Computed values

| formula | space group | case | experiment | method | remark | result |
|---|---|---|---|---|---|---|
| Hf5SiN8 | R-3m | at 10 GPa | - | PBE | - | computed E_gap 1.0 eV |
| ordered CdS0.8Se0.2 | #44 | +2.4% [001] uniaxial strain | - | PBEsol | - | electron effective mass 0.10 mₑ |
| MgZnSSe | #156 | - | - | GW (G0W0@PBEsol) | - | computed smallest valence-to-conduction band gap at the same k-point 3.228 eV |
| ordered Ga0.5Al0.5N | #156 | -1% [0001] uniaxial strain | - | PBEsol | - | mean atomic volume 11 Å³/atom |
| ordered Sn0.25Si0.75O2 | #71 | under biaxial strain of -1.5% in the (010) plane | - | PBEsol | - | εs 14 |
| TaNiSi2 | P4/mmm | - | - | r²SCAN | - | mean density of states in a window of roughly ±0.2 eV centred on EF 0.557 states/eV per atom; average vF 4.485 10⁵ m/s |
| In3GaSe4 | P3m1 | - | - | PET-OMat-S+D3(BJ) (machine-learned potential) | - | G_VRH 13.84 GPa; Young's modulus (Voigt–Reuss–Hill average) 35.63 GPa; elastic stiffness coefficient c11 66.15 GPa; elastic stiffness coefficient c12 23.09 GPa; elastic stiffness coefficient c13 12.08 GPa; elastic stiffness coefficient c33 37.64 GPa |
| rock-salt magnesium oxide | - | under biaxial strain of -2.4% in the (111) plane | unstrained MgO (Fm-3m): volume = 9.34 Å³/atom (300 K, diffraction) | PBE | - | mean atomic volume 9 Å³/atom |
| ordered InSb0.5As0.5 | #115 | - | - | PBE | - | unit-cell edge length a 4.540 angstrom; lattice parameter c 6.407 angstrom; ρ 5.361 g cm⁻³; mean nearest-neighbour (NN) spacing 2.749 angstrom; shortest Sb nearest-neighbour distance 2.840 angstrom; longest Sb–X distance (X = first-shell neighbor) 2.840 angstrom |
| tantalum dioxybromide | #131 | P = 4.5 GPa | - | PBE+rVV10L | doubtful: the gap is so narrow that the bands may be crossed or inverted | computed smallest valence-to-conduction band gap at the same k-point 0.395 eV |
| GeO2 | C2221 | - | GeO2 (P42/mnm): volume = 9.26 Å³/atom (diffraction) | PET-MAD-S 1.6 (machine-learned potential) | - | mean atomic volume 16 Å³/atom |
| PZT 50/50 | #25 | under biaxial strain of -0.5% in the (001) plane | - | HSE06 | - | computed smallest valence-to-conduction band gap at the same k-point 3.619 eV |
| SnGe2SeTe2 | #44 | under biaxial strain of +1.2% in the (001) plane | - | PBE | - | computed E_gap 0.0 eV |
| HfZrPtAl | #216 | constrained to the HfZrNiAl lattice | - | PBEsol | - | mean nearest-neighbour (NN) spacing 2.800 angstrom; Pt-site bond length averaged over the 8 nearest neighbours 2.800 angstrom |
| BST50 | #25 | +2.25% [100] uniaxial strain, lateral dimensions fixed | - | vdW-DF-cx | doubtful | orientationally averaged effective hole mass (harmonic average) 1.171 mₑ |
| titanium tetrabromide | #15 | under biaxial strain of -2.4% in the (001) plane | - | r2SCAN+D3(BJ) | - | longest Ti–X distance (X = first-shell neighbor) 2.709 angstrom; relative change in the (001) interplanar spacing 1.025 % |
| Hf2ZrSe6 | - | sheet | - | GLLB-SC | - | electron effective mass 0.36 mₑ |
| HfTi2N3 | P-3m1 | -1.5% uniaxial strain along [0001] | - | PBEsol | - | mean atomic volume 10 Å³/atom |
| InGaAsSb | #25 | - | - | LDA | - | mean atomic volume 28 Å³/atom |
| ZrWMo2N4 | #10 | - | - | AM05 | - | mean density of states in a window of roughly ±0.2 eV centred on EF 0.433 states/eV per atom |
| BiInSe3 | - | two-dimensional (2D) nanosheet, -1.6% in-plane biaxial strain | - | PBE+SOC | doubtful | electron affinity χ 5.2 eV |
| WSTe | #8 | -2.4% [100] uniaxial strain | - | PBE+D3(BJ) | doubtful | electron effective mass 0.53 mₑ |
| Ti4V4CN7 | #38 | - | - | PBEsol | doubtful | largest on-site spin moment 0.569 μ_B |
| In2GaP3 | Cm | Cm order | - | GW (G0W0@PBE) | - | computed E_gap 1.5 eV |